First-principles data

hybrid DFT (HSE06) predicts that the neutral Po self-interstitial in zinc-blende BePo (32-site supercell, μ_Po at the Po-rich limit) (remark: doubtful: it includes the strain energy of another functional's geometry) has a formation energy E_f of 6.85 eV. DFT (r2SCAN) gives IrCu8 (I4/mmm) a mean density of states in a window of roughly ±0.2 eV centred on EF of 0.423 states/eV per atom. DFT (PBEsol) predicts that the (100) surface of RbAu2PSe4 (#23) (12.8 Å slab) has a surface energy per unit area of 0.24 J m-2. HISS gives the (11-20) surface of Ni3C (#182) (6.8 Å slab) an E_vac − EF of 4.66 eV. hybrid DFT (HSE06) predicts that a Sn dopant on a Mg site in antifluorite Mg2C (1 of 32 replaced) (remark: doubtful) has a net magnetic moment of the simulation cell (spin only) of 0.500 μB and a maximum local spin moment of 0.048 μB. hybrid DFT (HSE06) predicts that ordered Sc0.5In0.375Al0.125N (#6) has a calculated largest energy gap near the Fermi level of 2.279 eV and a calculated HOMO-LUMO gap of 2.279 eV. MACE-MPA-0 (machine-learned potential) gives an Ag dopant on a Sn site in KSn2I5 (#69) (1 of 8 replaced) an energy of substitution of 0.91 eV. DFT (PBEsol) predicts that the neutral H interstitial in Cd2HgZn3Se6 (#156) (36-atom supercell) (remark: doubtful: the moment doesn't fit the electron count, so bands are partly filled on this k-mesh) has a net magnetic moment of the simulation cell (spin only) of 0.778 μB and a maximum local spin moment of 0.113 μB. GW (G0W0 from r2SCAN) gives the (11-20) surface of MgLaCuP2 (P3m1) (4.1 Å film) a calculated direct band gap of 2.491 eV. DFT (r2SCAN) predicts that the (0001) surface of Ba3RhC3N3 (P63/m) (8.6 Å film) has a surface energy per unit area of 0.59 J m-2. hybrid DFT (HSE06) gives LiTaCoAl (F-43m) a calculated band gap Eg of 1.45 eV. DFT (PBEsol) predicts that HfZr2TiSi4O16 (P-4m2) has a harmonic mean of the directional hole effective masses of 2.289 m₀, a 50th-percentile optical transition energy of 8.355 eV and a ZrTiSi2O8–HfZrSi2O8 mixing energy (I-4m2 endmembers as reference) of 3.247 meV per atom. PET-OMAD-S (machine-learned potential) gives a neutral N vacancy (next to 4 Al) in InAl5N3As3 (#8) (relative to the pure elements, supercell of 36 atoms) a formation energy E_f of 2.24 eV. DFT (r2SCAN) predicts that a neutral Ru vacancy in LiSr2RuO6 (#225) (relative to the pure elements, supercell of 40 atoms) has a formation energy E_f of 13.66 eV. DFT (r2SCAN) gives Mn5Ge (#65) (remark: doubtful) a mean density of states in a window of roughly ±0.2 eV centred on EF of 0.735 states/eV per atom, a spin polarisation of the electronic states near the Fermi level of 14.79 % and a maximum local spin moment of 3.074 μB. DFT (r2SCAN) predicts that ordered CuGa0.5Al0.5Se2 (#121) has an a of 5.542 Å and a lattice constant c of 11.29 Å. DFT-LDA predicts that the (100) surface of CaSnO3 (Pnma) (5.7 Å film) has a calculated band gap Eg of 1.89 eV. In experiments on bulk CaSnO3 (Pnma), the optical gap is 4.44 eV (at an unstated temperature). OFR2 predicts that Fe2AlGe (Pm-3m) has a mean density of states in a window of roughly ±0.4 eV centred on EF of 0.914 states/eV per atom. vdW-DF-C09 gives K6CuSi2O8 (#2) a maximum local spin moment of 0.487 μB. WC gives a Cd dopant on an Ag site in AgC2N2H4S (#2) (1 of 6 replaced) (remark: doubtful: it includes the strain energy of another functional's geometry) an energy of substitution of 0.81 eV. hybrid DFT (HSE06) predicts that a neutral S vacancy (next to 4 Cd and 2 Mg) in ordered Mg0.5Cd0.5S0.75Te0.25 (#65) (32-atom supercell) (remark: doubtful: the average over energy may be far from the value at the Fermi level itself, and can even change the other way) has a mean density of states in a window of roughly ±0.4 eV centred on EF of 0.012 states/eV per atom. AM05 predicts that Ga2GeO5 (#15) has a calculated band gap Eg of 2.76 eV. DFT (r2SCAN) gives the (110) surface of ScSbSe (#129) (10.7 Å slab) a mean density of states in a window of roughly ±0.2 eV centred on EF of 0.441 states/eV per atom. HSE12 gives the (010) surface of Pd5Sn (#12) (8.0 Å slab) an E_vac − EF of 4.84 eV.